First-principles data

## BeHg2Te3 (P1)
HSE06 results
calculated maximum bandgap in the neighbourhood of the Fermi energy: 0.819 eV
calculated E_gap (HOMO-LUMO): 0.819 eV

## Ta2SiGe3 (Amm2)
PBEsol results
ΔHf: -0.32 eV/atom

## V2MoS6 (C2/m), sheet, 1 layer
rVV10 results
density of states N(E) averaged over approximately EF ± 0.2 eV: 0.448 states/eV per atom

## Ba₂SnTeS₆ (Pmn2₁, #31)
HSE06 results
remark: doubtful: it includes the strain energy of another functional's geometry
ΔH_mix relative to BaTeS₃ (Pnma) and BaSnS₃ (Pnma): 60.12 meV per atom

## Sc₃Cu₆Ga₅ (C2/m, #12), neutral Cu vacancy (next to 5 Cu, 4 Ga and 2 Sc), 28-atom supercell, referenced to the pure elements
r2SCAN results
ΔEf: 1.10 eV

## Tl₂Hg₃Se₄ (C2/c, #15), neutral Hg-on-Tl antisite, 36-atom host supercell
optB88-vdW results
calculated maximum bandgap in the neighbourhood of the Fermi energy: 0.744 eV
calculated E_gap (HOMO-LUMO): 0.000 eV
observed: undoped Tl2Hg3Se4 (C2/c): optical gap 1.57 eV (at an unstated temperature)

## TiSn₄S₂Se₈ (P3m1, #156)
r²SCAN+rVV10 results
calculated maximum bandgap in the neighbourhood of the Fermi energy: 0.326 eV
calculated E_gap (HOMO-LUMO): 0.326 eV

## MgScZrIr (F-43m, #216)
optB86b-vdW results
remark: doubtful: it includes the strain energy of another functional's geometry
ΔHf: -0.49 eV/atom

## SrRuFeGe₂ (I-4m2, #119), neutral Fe vacancy, 25-atom supercell, referenced to the pure elements
MACE-MPA-0 (machine-learned potential) results
ΔEf: 0.40 eV

## AgGaSeTe (I2₁2₁2₁, #24)
r²SCAN+D3(BJ) results
calculated maximum bandgap in the neighbourhood of the Fermi energy: 0.844 eV
calculated E_gap (HOMO-LUMO): 0.844 eV

## PbCdSn2Se4 (Pmmm)
LDA results
remark: doubtful: it includes the strain energy of another functional's geometry
ΔHf: -0.45 eV/atom

## Nb₅Mo₄Cu (P4/mmm, #123)
MACE-MPA-0 (machine-learned potential) results
lowest optical-branch frequency at the BZ center (negative for an imaginary mode): 41.92 1/cm

## HfAgAu₃ (Amm2, #38)
LDA results
density of states N(E) averaged over approximately EF ± 0.4 eV: 0.426 states/eV per atom
ΔH_mix relative to HfAu₄ (I4/mmm) and HfAg₄ (I4/mmm): -23.35 meV per atom

## TiCo₈(110) (I4/mmm, #139), 10.5 Å thick film
PBEsol results
magnetic moment per atom: 1.25 Bohr magnetons per atom

## ThOHCl (R-3m, #166), 2D sheet, N = 3 layers
LDA results
IP: 7.83 eV

## Ba2Pd4AuSn3 (P-4m2)
r2SCAN results
lattice parameter a: 4.731 angstrom
lattice parameter c: 10.77 angstrom

## HgTl(110) (Pm-3m, #221), 10.6 Å thick film
PBEsol results
remark: doubtful
work function: 3.86 eV

## SnGe₂(110) (Imma, #74), 4.0-Å-thick slab passivated with hydrogen
HSE06 results
calculated Eg: 3.60 eV

## Mo₃ReS₄Se₄ (Pmm2, #25)
r²SCAN+rVV10 results
density of states N(E) averaged over approximately EF ± 0.4 eV: 0.224 states/eV per atom

## In₄NP₂As (Pmm2, #25), neutral interstitial H, 32-atom supercell, referenced to the pure elements
HSE06 results
remark: doubtful: it includes the strain energy of another functional's geometry
ΔEf: 0.47 eV

## La₂Ni₃P₄ (P-4m2, #115), neutral Ni vacancy (site 2 of 3), 36-atom supercell, referenced to the pure elements
PET-OMat-S (machine-learned potential) results
ΔEf: 0.97 eV

## In₄GaN₅ (Imm2, #44), neutral native In interstitial, 30-atom supercell, referenced to the pure elements
r2SCAN results
ΔEf: 5.70 eV

## calcium pyroantimonate (Ca₂Sb₂O₇) (Fd-3m, #227), Ge dopant on a Sb site, 1 out of 8
PBEsol results
net spin magnetic moment per cell: 1 Bohr magnetons
largest on-site spin moment: 0.229 Bohr magnetons

## MnCo₂Ga₃(110) (P4/mmm, #123), 3.9 Å thick film
HSEsol results
calculated Eg: 0.00 eV